Simulation summary

r2SCAN run on B4 Ir1 Rh4 (P6_3/mmc, #194) finished: volume = 11 Å³ per atom
r2SCAN+rVV10 run on K2Mo5O15 (C2/m) finished: volume = 14 Å³ per atom
r2SCAN run on Cl1 Co1 I1 (Pna2_1, #33) finished: volume = 33 Å³ per atom
r2SCAN run on Ca(ClO4)2 (calcium perchlorate) (I-4m2, #119) finished: volume = 14 Å³ per atom; vs expt.: Ca(ClO4)2 (Pbca): volume = 13.46 Å³/atom (295 K, diffraction)
r2SCAN run on Be2 Co2 Zr1 (I4/mmm, #139) finished: volume = 12 Å³ per atom
r2SCAN+rVV10 run on ZrNTe (P4/nmm) finished: volume = 22 Å³ per atom
r2SCAN+rVV10 run on Fe4 Na1 S4 (Cmmm, #65) finished: volume = 18 Å³ per atom
r2SCAN run on Am1 As1 S1 (P4/nmm, #129) finished: volume = 22 Å³ per atom
PBE0 run on RbBiF6 (rubidium hexafluorobismuthate) (P4_2/m, #84) finished: volume = 20 Å³ per atom; vs expt.: RbBiF6 (R-3): volume = 16.93 Å³/atom (diffraction)
PBE run on A15 vanadium-gallium finished: volume = 14 Å³ per atom
r2SCAN run on Er1 O4 Sb1 (P2_1/c, #14) finished: volume = 12 Å³ per atom
PBE run on α-rubidium tetrafluoroaluminate (P4/mbm, #127) finished: volume = 15 Å³ per atom; vs expt.: volume = 13.84 Å³/atom (diffraction)
HSE06+D3 run on Bi1 La1 O2 Se1 (I4mm, #107) finished: volume = 18 Å³ per atom
r2SCAN run on Cu2BeSiTe4 (I-42m) finished: volume = 25 Å³ per atom
r2SCAN run on ScTc (Pmma) finished: volume = 17 Å³ per atom
r2SCAN+rVV10 run on KAg2Br3 (Immm) finished: volume = 28 Å³ per atom